intermetallic Ti2Ir2Au2Al in No. 139
functional: DFT (r2SCAN)
volume per atom: 15.4 A^3/atom

PbCu2HgTe4 in I-42m
functional: r²SCAN+rVV10
volume per atom: 30.6 A^3/atom

thorium osmium phosphide ThOs2P2 in No. 62
functional: r²SCAN+rVV10
volume per atom: 16.5 A^3/atom

Al5O3N3 in P31m
functional: DFT (r2SCAN)
volume per atom: 11.4 A^3/atom

CoGeO4 in No. 65
functional: DFT (r2SCAN)
volume per atom: 9.0 A^3/atom

yttrium iridium silicide Y3Ir3Si in No. 12
functional: DFT (r2SCAN)
volume per atom: 20.3 A^3/atom

Hf3Zr2TiC4N2 in P21/m
functional: DFT (PBEsol)
volume per atom: 11.8 A^3/atom

LiY3SiS7 in No. 173
functional: DFT (r2SCAN)
volume per atom: 20.0 A^3/atom

Ba2YO3 in I4mm
functional: r²SCAN+rVV10
volume per atom: 21.8 A^3/atom

Tb2Te2Se in No. 62
functional: r²SCAN+rVV10
volume per atom: 28.9 A^3/atom

calcium magnesium sulfide CaMg4S5 in No. 160
functional: HSE06+D3
volume per atom: 17.8 A^3/atom

Ta2CS in P3m1
functional: DFT (r2SCAN)
volume per atom: 15.3 A^3/atom

zirconium titanium tin oxide Zr3TiSn4O12 in No. 1
functional: DFT (r2SCAN)
volume per atom: 14.2 A^3/atom

potassium nickel germanide KNi10Ge5 in No. 83
functional: DFT (r2SCAN)
volume per atom: 13.6 A^3/atom

beta-SeO2
functional: r²SCAN+rVV10
volume per atom: 13.9 A^3/atom
experiment: SeO2 (P42/mbc): volume = 14.65 Å³/atom (173 K, diffraction)

BeAl2GeN4 in No. 7
functional: DFT (r2SCAN)
volume per atom: 9.8 A^3/atom

Mn11Co3Au6 in P4mm
functional: DFT (r2SCAN)
volume per atom: 14.8 A^3/atom

Ca15Sc(AsO3)(SeO3)15 in No. 1
functional: r²SCANh
volume per atom: 13.9 A^3/atom

yttrium aluminum nitride YAl2N3 in No. 36
functional: r²SCANh
volume per atom: 12.3 A^3/atom

chromium boride CrB2 in No. 141
functional: DFT (r2SCAN)
volume per atom: 7.8 A^3/atom
experiment: CrB2 (P6/mmm): volume = 7.82 Å³/atom (diffraction)

Sc2TiTa2S in P4/nmm
functional: DFT (PBEsol)
volume per atom: 18.5 A^3/atom

intermetallic Sc7VPd40Sn8 in No. 139
functional: DFT (r2SCAN)
volume per atom: 17.0 A^3/atom

Ni(BF4)F in P-1
functional: r²SCAN+U+rVV10
volume per atom: 11.4 A^3/atom

Ni11Ge3Si3 in No. 189
functional: DFT (r2SCAN)
volume per atom: 11.3 A^3/atom